Crystal; Symmetry; Case; Functional; Remark; Calculated bandgap energy [eV]; observed
zinc-blende CdTe; F-43m; (110) surface, film 18.4 angstroms in thickness; PBE; -; 1.17; bulk CdTe (F-43m): band gap = 1.45 eV (bulk)
delta-TiH2; Fm-3m; (110) surface, film 6.2 angstroms in thickness; PBEsol; -; 0.00; bulk TiH2 (Fm-3m): band gap = 0 eV (metallic, no gap)
ordered In0.5Ga0.25Al0.25P; Cm; -; LDA; -; 0.86; In0.5Ga0.25Al0.25P (alloy, F-43m): band gap = 2.25 eV (disordered alloy, at direct-indirect crossover composition)
ordered Mg0.5Cd0.5Se; I-42d; (110) surface, film 8.5 angstroms in thickness; PBE0@PBE; -; 3.62; -
PdRbCsBr5Cl; Imm2; -; PBEsol; -; 0.45; -
hexagonal CdSe; -; -; HSE06; -; 1.57; band gap = 1.7 eV (bulk)
ZnO; F-43m; (110) surface, 8.2 Å film; LDA; -; 1.20; bulk ZnO (zinc blende, F-43m): band gap = 3.27 eV
α-SnO; P4/nmm; sheet, 2 layers; PBE+D3(BJ); -; 1.05; SnO (P4/nmm): optical gap = 4.2 eV (nanostructure, 1 layer, electron energy-loss onset)
Ru; -; film with its surfaces parallel to the (001) planes, approximately 9 Å thick, with Ni on the outermost Ru sites; PBE; -; 0.00; -
ordered Zn0.5Cd0.5S0.5Se0.25Te0.25; Pm; -; HSE06@PBE; -; 0.95; -
W2MoSi6; C222; -; HSE06+D3(BJ)-ATM; -; 0.31; -
AlAgSeTe; Cc; -; PBE; -; 1.01; -
ordered Mg0.8Zn0.2O; C2/m; (100) surface, film 8.6 angstroms in thickness; PBEsol; doubtful: the gap is so narrow that the bands may be crossed or inverted; 0.13; -
cubic diamond (C); -; (110) surface, H-terminated 5.0 Å slab; HSE06@PBE; -; 3.18; bulk C (diamond, Fd-3m): band gap = 5.4 eV (300 K)
D0a Ni3Nb; -; -; r²SCAN; -; 0.00; -
2H-ZnSe; -; (10-10) surface, film 13.8 angstroms in thickness; HSE06@PBE; -; 2.66; bulk ZnSe (wurtzite, P63mc): band gap = 2.8 eV (0 K, direct)
BaCaZrTiO6; F-43m; -; GW (G0W0@PBE); -; 3.87; -
InAlAsSb; R3m; (11-20) surface, 8.7 Å film; PBE; -; 0.91; -
PtTe; R-3m; (10-11) surface, film 13.5 angstroms in thickness; PBEsol; -; 0.00; bulk PtTe (R-3m): band gap = 0 eV (a metal, no gap)
Zr6CN5; C2/m; (100) surface, film 9.7 angstroms in thickness; LDA; -; 0.00; -
ordered Na0.5Li0.5AlSe2; C2221; (110) surface, film 13.2 angstroms in thickness; HSE06@PBE; -; 3.44; -
Al4PSbAs2; I-4; -; GW (G0W0@PBE); -; 1.68; -
VCa2N3; C2/c; (001) surface, film 11.5 angstroms in thickness; PBE0; -; 3.44; -
ordered SbSBr0.5I0.5; Pmn21; -; PBE0@PBE; -; 3.04; -
tausonite (TiSrO3); -; -; r²SCAN; -; 2.33; band gap = 3.2 eV (powder, photoelectrochemical photocurrent spectrum)
BiInAg; Imm2; (010) surface, film 4.2 angstroms in thickness; r²SCAN; -; 0.00; -
ZnSiN2; R3m; -; PBE+D3(BJ); -; 0.81; -
SnSi5; Imm2; (010) surface, 11.9 Å film, hydrogen-capped; HSE06@PBE; -; 1.23; -
ordered Hf0.5Ti0.5O2; P2/c; (001) surface, film 10.1 angstroms in thickness; PBEsol; -; 2.24; Hf0.5Ti0.5O2 (orthorhombic, Pbcn): optical gap = 3.42 eV (film, annealed, indirect allowed transition, XPS Hf:Ti 0.38:0.62, optical absorption)
LiGaS2; C2; -; r2SCAN+D3(BJ)-ATM; -; 1.83; LiGaS2 (orthorhombic Pna21): band gap = 4.15 eV (single crystal, optical absorption)
CsRbSiBrI5; Imm2; (010) surface, 7.9 Å film; LDA; -; 0.52; -
NbCoO4; C2/m; (100) surface, film 17.3 angstroms in thickness; PBEsol; doubtful: the gap is so narrow that the bands may be crossed or inverted; 0.08; -